Calculated properties

CoSc$_2$ in I4/mcm / rev-vdW-DF2 / formation energy from the elements: -0.28 eV/atom; vs experiment: formation enthalpy = -80.09 kJ/mol (powder, direct synthesis calorimetry)